Simulation summary

At the PW91 level, Ca4ZnO5 [R-3m] (remark: doubtful: it includes the strain energy of another functional's geometry) shows an energy of formation of -2.8 eV per atom.
According to DFT-PBEsol, a 2D sheet of AlI3 has a computed band gap of 2.4 eV.
At the PET-OMat-S (machine-learned potential) level, Mg5Hg [P2/m] (remark: without LO-TO splitting) shows a top optical phonon of 254 cm⁻¹.
At the MACE-MPA-0 (machine-learned potential) level, FePdNiPt [P4/mmm] (+1.2% (001) biaxial strain) shows an energy relative to the unstrained cell of 2.841 meV/atom and a mean in-plane stress, positive in tension of 2.675 GPa.
According to DFT-PBEsol, Sr2NbTiO6 [P4/mmm] (+0.5% (001) biaxial strain) has a strain normal to the (001) plane of -0.261 %.
At the DFT (LDA) level, TiVS3Se [P3m1] (remark: doubtful) shows a volume of 17 Å³ per atom.
According to DFT-PBEsol, L10 NiFe [P4/mmm] (uniaxial strain ε = +1.5% along [100]) has a volume of 11 Å³ per atom. When unstrained NiFe (P4/mmm) is measured, the volume is 11.49 Å³/atom (diffraction).
At the DFT-PBEsol level, cubic SrTiO3 [Pm-3m] (+1.5% biaxial strain in the (001) plane) shows a computed band gap of 1.8 eV. Measurements on unstrained SrTiO3 (perovskite, Pm-3m) find a band gap of 3.3 eV.
At the Stillinger-Weber (force field) level, ordered ZnS0.5Se0.5 [P3m1] (+3% (0001) biaxial strain) shows an energy relative to the unstrained cell of 15.60 meV/atom and a mean in-plane stress, positive in tension of 3.843 GPa.
At the HSE06@PBE level, Pb4Mg4S7Se [Cm] (+1% (100) biaxial strain) shows a computed band gap of 1.9 eV.
According to DFT-PBEsol, α′-NaV2O5 (at a pressure of 3 GPa) has a lattice constant a of 3.596 Å, a lattice constant b of 11.24 Å, a lattice constant c of 4.469 Å, a density of 3.767 g/cm³, a mean distance to the nearest neighbour of 1.812 Å and a shortest distance from V to its first shell of neighbours of 1.622 Å. As measured, NaV2O5 (alpha' high-temperature orthorhombic, Pmmn) has a = 11.316, b = 3.611, c = 4.797 Å (300 K, X-ray diffraction, on the paper's own axes). As measured, NaV2O5 (α', Pmn21) at ambient pressure has a density of 3.47 g/cm³ (X-ray density from lattice constants).
According to HSE06@PBE, ZrSn2SiO8 [Cmm2] has a computed smallest direct gap of 3.820 eV.
According to DFT-PBE, Re2MoO9 [P4/mmm] (+2.4% biaxial strain in the (001) plane, other dimensions held) has a mean distance to the nearest neighbour of 1.915 Å, a shortest distance from Re to its first shell of neighbours of 1.869 Å and a longest distance from Re to its first shell of neighbours of 1.945 Å.
According to DFT-PBEsol, InGaAl4N6 [Cm] (-0.8% (100) biaxial strain) has an energy relative to the unstrained cell of 1.617 meV/atom and a mean in-plane stress, positive in tension of -2.743 GPa.
According to DFT-r2SCAN, ordered PbGe0.25Sn0.75 [P2] has a mean distance from the Pb site to its 4 nearest neighbours of 2.927 Å.
According to SCAN, ordered HfSi0.75Ge0.25 [P2/m] has a computed band gap of 0.0 eV.